formula & space group & case & functional & V/N [Å³ per atom] & experiment \\
\hline
rhombohedral beta-CuCNS & - & - & SCAN & 17 & CuCNS (Pbca): volume = 16.53 Å³/atom (diffraction) \\
Ag3AsO3 & R3c & ε_biax = +0.75% in the (0001) plane & DFT-r2SCAN & 14 & - \\
ZnSnCl6 & R-3 & ε_biax = +1.5% in the (0001) plane & DFT-HSE06 & 24 & - \\
Fe3CoMnNi & P4mm & - & DFT-PBEsol & 11 & - \\
LaPd3Ge & Imma & - & DFT-HSE06 & 20 & - \\
YScIn2N4 & R3m & - & SevenNet-l3i5 (machine-learned potential) & 13 & - \\
Ho2CN2O2 & P-3m1 & - & DFT-PBEsol & 14 & - \\
In2Ga4AlSb7 & R3m & ε_biax = +4.5% in the (11-20) plane & PET-MAD-S 1.6 (machine-learned potential) & 33 & - \\
Ca2NbO4 & I4/mmm & - & SevenNet-0 (machine-learned potential) & 14 & - \\
lanthanum manganite & Pnma & - & DFT-PBEsol & 12 & volume = 12.24 Å³/atom (diffraction) \\
Cr2Co3Sn2 & R3m & - & PET-OMat-S (machine-learned potential) & 15 & - \\
CsCuSe & P63/mmc & - & DFT (LDA) & 26 & - \\